First-principles data

Compound	Symmetry	System	Method	Remark	Result	experimental value
boron monosulfide	P3̄m1	-	r²SCAN+rVV10	-	volume per atom 14 Å3/atom	-
La6Ge2PS3	C2/m	neutral S vacancy, site 4i at 0.33 0 0.17, S-rich	r²SCAN+rVV10	-	defect formation energy (no ionic relaxation) 5.38 eV	-
bixbyite indium(III) oxide	-	gold hopping between interstitial positions, q=+1	r2SCAN	this method missed its lab check	3D migration barrier 0.99 eV	-
Y3VO5(OH)3	P21/m	(10-1) surface, ending in Y over O3H2, from the bulk band edges	r²SCAN+U	-	ionisation energy 3.7 eV	-
Y6OsI10	P-1	(010) surface, ending in I over I and YI	r²SCAN+rVV10	-	γ_surf 0.2 J m-2	-
calcium pyrotantalate	C2/m	lanthanum-for-calcium substitution, optimal growth conditions for forming the defect	r²SCAN with HSE06 band edges	-	formation energy (EF = Eg/2) -0.82 eV	-
tetragonal zircon BVO	-	single Bi ↔ V site swap, charge: 0	r2SCAN	-	swap energy ΔE_swap for two nearby atoms 4.05 eV	-
stannite-type Cu₂CdSnTe₄	-	lithium-for-cadmium substitution	HSE06	-	acceptor ionization energy (0/-) 0.04 eV; trap depth Ec − Et (0/-) 0.67 eV	-
ferroelectric orthorhombic hafnia	-	complex of a zirconium-for-hafnium substitution and the hafnium vacancy	r2SCAN	Zr_Hf–v_Hf(0) has rearranged away from the named sites; the host may rearrange around Zr_Hf–v_Hf(0); the host may rearrange around Zr_Hf–v_Hf(-1); Zr_Hf–v_Hf can rearrange into a lower defect	acceptor ionization energy (0/-) 0.71 eV	-
orthorhombic MgGeN2	Pna21	(110) surface, ending in MgN over Mg, from the bulk band edges	HSE06	-	ionisation energy 5.9 eV	-
(010)-oriented YCrS₃ surface	Pnma	outermost layer a half layer of Cr, subsurface S	r2SCAN	-	magnetization integrated within the sphere around each topmost Cr atom 2.56 μB	-
Y₂Cu(SO₄)₂(TeO₃)₂	P1̄	-	r2SCAN	-	volume per atom 13 Å3/atom	volume = 13.27 Å³/atom (298 K, diffraction)